According to GGA-PBE, Mn2 O5 Sr2 [P4/mmm] (ferromagnetic) has a mean atomic volume of 12.7 Å³ per atom. Experimentally, Mn2 O5 Sr2 (Pbam) has a volume of 12.58 Å³/atom (diffraction).
According to r²SCAN, a freestanding sheet of S1 Se1 W1 (εxx = +4%, other strain components zero, x ∥ shortest lattice vector) has a calculated band gap of 1.36 eV.
At the RPBE level, C1 Hf1 Ta1 [R3m] shows a mean atomic volume of 15.4 Å³ per atom.
According to r²SCAN, Au2 In1 Lu1 [Fm3̄m] has a mean atomic volume of 20.2 Å³ per atom. When it is measured, the volume is 19.84 Å³/atom (diffraction).
At the LAK level, Si [P6₃/mmc] shows a density of states within about 0.2 eV of the Fermi energy of 0.342 states/eV per atom.
According to optB88-vdW, Ga3 Ge2 [R3̄m] has an enthalpy of formation of 0.16 eV/atom.
At the vdW-DF-cx level, Nb1 O6 Sr2 Ti1 [P4/mmm] shows an enthalpy of formation of -3.44 eV/atom.
At the GGA-PBE level, As1 Nb1 O10 Ta2 [Pm] (external pressure of 10 GPa) shows a mean atomic volume of 12.9 Å³ per atom.
According to PET-OMat-S (machine-learned potential), Sn2GeSi [P3m1] has a frequency of the lowest Γ-point optical mode (negative values denote imaginary frequencies) of 42.13 cm^-1.
At the GGA-PBE level, Co3 Mo3 Nb2 [Amm2] shows a mean atomic volume of 14.5 Å³ per atom.
At the PET-MAD-S 1.6 (machine-learned potential) level, ZnSe [P6422] (remark: without LO-TO splitting) shows a highest phonon wavenumber at q = 0 (without LO–TO splitting) of 228 cm^-1. In experiments on ZnSe (zincblende, F-43m), the highest zone-centre phonon is 207 cm⁻¹ (Raman scattering).
At the optB88-vdW level, WC-type TaAs shows a Debye temperature from elastic constants of 371.8 K.
At the DFT-LDA level, B6 N5 Sb1 [Cm] shows a density of states within about 0.4 eV of the Fermi energy of 0.148 states/eV per atom.
At the GGA-PBEsol level, K3NaS2O8 [P-3m1] (-1.2% biaxial strain in the (10-10) plane) (remark: without LO-TO splitting) shows a highest phonon wavenumber at q = 0 (without LO–TO splitting) of 1165 cm^-1.
According to r²SCAN, Ca1 Nb2 O6 Ta1 [Amm2] (keeping the BaTaNb₂O₆ lattice) (remark: doubtful) has a density of states within about 0.2 eV of the Fermi energy of 0.251 states/eV per atom.
According to SevenNet-l3i5 (machine-learned potential), Al2 C2 Cr2 Nb1 Ta1 [P3m1] has an elastic stiffness constant C44 of 70.71 GPa, a Voigt-Reuss-Hill Poisson ratio ν_VRH of 0.317, a polycrystalline longitudinal sound velocity of 5.941 km/s, a vt (polycrystal) of 3.073 km/s and a Debye temperature from elastic constants of 433.6 K.
At the GGA-PBEsol level, cubic CsGeI3 [Pm-3m] shows a mean atomic volume of 39.8 Å³ per atom. In experiments on CsGeI3 (R3m), the volume is 42.79 Å³/atom (293 K, diffraction).
According to revPBE, TaWSe4 [P-6m2] has a density of states within about 0.2 eV of the Fermi energy of 0.429 states/eV per atom.
According to rSCAN, Co1 Ni1 Sn1 [P3m1] has a density of states within about 0.2 eV of the Fermi energy of 0.552 states/eV per atom, a spin polarization near EF of -29.63 % and a largest local spin magnetic moment μ_spin of 1.339 Bohr magnetons.
According to HSE03, Cd1 Co1 F4 [Cmmm] (ferromagnetic (001) planes stacked antiferromagnetically) has a largest local spin magnetic moment μ_spin of 2.779 Bohr magnetons.
According to GGA-PBEsol, antiperovskite Sc3InC [Pm-3m] (remark: doubtful) has a density of states within about 0.2 eV of the Fermi energy of 0.153 states/eV per atom.
At the PET-OMat-S (machine-learned potential) level, Ag1 Fe1 H6 K2 [P4/mmm] shows a GH of 25.51 GPa, a VRH Young's modulus of 61.01 GPa, an elastic stiffness constant C11 of 89.89 GPa, an elastic stiffness constant C12 of 21.55 GPa, an elastic stiffness constant C13 of 17.20 GPa and an elastic stiffness constant C33 of 37.09 GPa.
At the PET-OMat-S (machine-learned potential) level, Cu3 Nb1 S1 Se3 [R3m] shows a GH of 22.88 GPa, a VRH Young's modulus of 56.62 GPa, an elastic stiffness constant C11 of 66.13 GPa, an elastic stiffness constant C12 of 20.00 GPa, an elastic stiffness constant C13 of 23.30 GPa and an elastic stiffness constant C33 of 58.17 GPa.
At the GGA-PBE level, Mg2 Pb4 S5 Se1 [P3m1] (keeping the Mg₂Hg₄S₅Se lattice) shows a mean nearest-neighbor separation of 2.516 Å and a mean bond length between the Pb site and its 4 nearest neighbours of 2.680 Å.
At the revPBE+D3 level, RbKBrI [P4/mmm] shows an electron band mass of 0.39 mₑ.
At the GGA-PBEsol level, Li1 Na3 O2 [R3̄m] shows a D_calc of 1.643 g/cc, a mean nearest-neighbor separation of 1.975 Å, a cell parameter a of 6.950 Å, a c-axis length of 7.821 Å and a mean bond length between the Na site and its 2 nearest neighbours of 2.170 Å.
At the DFT-LDA level, wurtzite SiC shows a mean atomic volume of 10.1 Å³ per atom. In the lab, SiC (P63mc) shows a volume of 10.34 Å³/atom (diffraction).
At the MACE-MPA-0 (machine-learned potential) level, In1 N3 Sc2 [C2/m] (C2/m ordering, 50% unlike pairs) shows an E − E(C2/m order, 44% unlike pairs) of 2.936 meV/atom.
At the GGA-PBEsol level, Ge4 Hf1 N8 Si1 [C2/m] shows an electron band mass of 0.22 mₑ.
At the GFN1-xTB (tight binding) level, Ga1 In1 P2 [R3m] shows a mean atomic volume of 24.1 Å³ per atom.
At the r²SCAN level, Li2 Pd1 Se2 [Immm] shows a mean atomic volume of 21.3 Å³ per atom.
According to rigid-ion Morse (force field), Fe1 Li1 O2 [P6₃mc] ((0001) biaxial strain, ε∥ = +1.5%, ε⊥ = 0) (remark: not the ground state) has a strain energy per atom of 5.552 meV/atom and an avg. in-plane stress (+ = tension) of 6.661 GPa.